| Compound | Space group | System | Functional | Remark | Result | experimental value |
|---|---|---|---|---|---|---|
| CsRh3Pb5 | P6/mmm | - | DFT-PBE | - | theoretical band gap 0.00 eV | - |
| ScInF6 | R-3 | - | r2SCAN, without spin-orbit coupling, averaged at 300 K | - | ⟨m_h*⟩ 8.46 m_0 | - |
| CaYAlO4 | I4mm | - | DFT (r2SCAN) | - | ΔE_f -3.50 eV atom⁻¹ | - |
| NdMgSnSb | P4/nmm | - | r2SCAN+rVV10 | - | ΔE_f -0.76 eV atom⁻¹ | - |
| ZrO2 containing an isolated germanium atom at chemical potential Δμ(O) = −2 eV | - | - | hybrid DFT (HSE06) | - | relaxation energy (1st e⁻) 1.75 eV; optical ionization energy of the first trapped electron 2.93 eV; effective electron correlation energy U -0.577 eV; binding energy E_bind 0.000 eV | - |
| Cd-doped InP (8×10¹⁶ cm⁻³) under +0.6% strain | - | - | VASP (PBEsol) | - | impurity binding energy 36.1 meV; root mean square (RMS) radius 2.81 nm; freeze-out temperature 142 K | - |
| Li2BaI4(011) | Cccm | - | r2SCAN+rVV10 | - | E_vac − E_VBM 6.93 eV | - |
| Gd2O2(OH)Cl | Pm | - | DFT (r2SCAN) | - | atomic volume 14.2 Å³/atom | - |
| 4H-SiC, doped with 10^18.8 cm⁻³ Al, grown at 1950 °C with anion share 1 and 10^−1 bar of hydrogen | - | - | VASP (PBEsol) | hydrogen from H2 or its compound with the anion, whichever gives it the lower chemical potential | decimal logarithm of the hole number density per cubic centimetre 18.08; log10 of the compensating charge density in e/cm³ 14.22; supersaturation of the dopant -1.21 eV | - |
| B3 BeTe | - | - | DD-r2SCANH with spin-orbit coupling | - | smallest vertical gap relative to the band gap E_g, both from DD-r2SCANH 1.75 eV | - |
| LuCuAs2 | P4/nmm | - | DFT (r2SCAN) | - | atomic volume 17.9 Å³/atom | - |
| ScCo4B4 | I41/acd | - | DFT (r2SCAN) | - | ΔE_f -0.43 eV atom⁻¹ | - |
| Re51Sn | P-6 | - | DFT-PBEsol | - | ΔE_f 0.02 eV atom⁻¹ | - |
| Ba2Ni3 | P-3m1 | - | DFT-PBEsol | - | net magnetic moment μ 0.00 μB per atom | - |
| LaNi2Si2 | P4/nmm | - | r2SCAN+rVV10 | - | theoretical density 6.51 g/cm³; formation energy ΔE_cp relative to the most competing phases -14 meV atom⁻¹; cohesive energy of the solid 5.52 eV atom⁻¹; DOS at E_F 0.64 per eV per atom | - |
| BaNi2P2(001) | I4/mmm | spin polarisation off | DFT-PBE | - | work function φ 1.44 eV | - |
| LaYPd2 | Amm2 | - | DFT-PBEsol | - | net magnetic moment μ 0.00 μB per atom | - |
| CdTe:P ([P] = 10^17.75 cm⁻³, growth temperature 1000 °C, anion share 0.2) | - | - | VASP (PBEsol with hybrid band edges) | - | decimal logarithm of the hole number density per cubic centimetre 17.45; acceptor level E_A 0.0498 eV; log10 of the compensating charge density in e/cm³ 17.29; supersaturation of the dopant -0.555 eV | - |
| Pd(NO3)2 | P21/c | H interstitial (H_i) | r2SCAN+rVV10, against HSE06's band edges | - | deepest defect transition level, from the nearer of the VBM and CBM 1.61 eV; interstitial hydrogen donor depth E_C − E_D 1.93 eV; E_A − E_V 2.88 eV | - |
| TlAlF4 | P4/mmm | - | DFT (r2SCAN) | - | atomic volume 14.0 Å³/atom | volume 13.87 Å³/atom (diffraction) |
| WS2:Ta ([Ta] = 10^20.6 cm⁻³, growth temperature 600 °C, anion share 0.6) | - | - | VASP (PBEsol with hybrid band edges) | an upper limit | log10 of the compensating charge density in e/cm³ 12 | - |
| SnBiAsTe | F-43m | - | r2SCAN+rVV10 | - | theoretical band gap 0.00 eV | - |
| Ca3Mg2Sb2Te2 | C2/c | - | DFT (r2SCAN) | - | theoretical density 3.95 g/cm³; formation energy ΔE_cp relative to the most competing phases 135 meV atom⁻¹; cohesive energy of the solid 3.36 eV atom⁻¹ | - |
| Rh3SnB | Pm-3m | - | DFT (r2SCAN) | - | ΔE_f -0.40 eV atom⁻¹ | - |